Computed values

DFT (PBE) run on VCr2C2 in Cmcm finished: volume = 9.2 A^3/atom; vs experiment: volume 9.27 Å³/atom (diffraction)
DFT (PBEsol) run on InSc2N3 in C2/m, +4.5% shear strain between [010] and [100] finished: calculated electronic band gap = 0.64 eV
vdW-DF-C09 run on CoZrH3 in Cmcm, spins ferromagnetic (remark: doubtful) finished: volume = 7.7 A^3/atom
SevenNet-0 (machine-learned potential) run on Pd5Hg in P3m1, +0.5% biaxial strain in the (11-20) plane finished: strain energy = 0.349 meV atom⁻¹, mean biaxial stress (tension positive) = 0.684 GPa
CHGNet 0.3.0 (machine-learned potential) run on FeLiP2O7 in P2_1, +3% biaxial strain in the (001) plane, other dimensions held finished: strain energy = 8.032 meV atom⁻¹, mean biaxial stress (tension positive) = 3.425 GPa
SevenNet-0 (machine-learned potential) run on NiFe4Mn3 in C2/m (remark: doubtful: it relaxed to a cell whose proportions differ from the given one's by over 8%) finished: formation energy from the elements = 0.08 eV per atom
DFT (PBE) run on ordered Mg0.75Hg0.25O in Cmmm, -1.5% biaxial strain in the (100) plane (remark: doubtful) finished: direction-averaged optical dielectric constant = 4.687
DFT (LDA) run on ordered Ge0.5Sn0.5O in Cmc2_1 finished: volume = 15.1 A^3/atom